DFT results

According to DFT-PBEsol, CrInFCl2 (No. 123) (uud state) has a magnetic moment per atom of 0.3 Bohr magnetons per atom.
At the DFT (LDA) level, Al3Co3NbTi (No. 25) shows a magnetic moment per atom of 0.1 Bohr magnetons per atom.
According to DFT-HSE06, C4H24Cl2N8NiO8S4 (No. 2) has a magnetic moment per atom of 0.0 Bohr magnetons per atom.
At the HSE12s level, W2VSnS8 (Imm2) shows a magnetic moment per atom of 0.1 Bohr magnetons per atom.
According to DFT (LDA), UAsTe (No. 129) (biaxially strained by +4.5% in the (001) plane, cell otherwise fixed) has a magnetic moment per atom of 0.7 Bohr magnetons per atom. Measurements on unstrained UAsTe (I4/mmm) find a saturation moment per atom of 0.43 μB (magnetization).
At the DFT-r2SCAN level, InCuGd (No. 189) shows a magnetic moment per atom of 2.5 Bohr magnetons per atom.
According to WC, ZrMnRh2 (P4/mmm) has a magnetic moment per atom of 0.0 Bohr magnetons per atom.
According to DFT-HSE06, CoMn4Hf5 (No. 123) (remark: doubtful: it relaxed to a cell whose proportions differ from the given one's by over 8%) has a magnetic moment per atom of 0.8 Bohr magnetons per atom.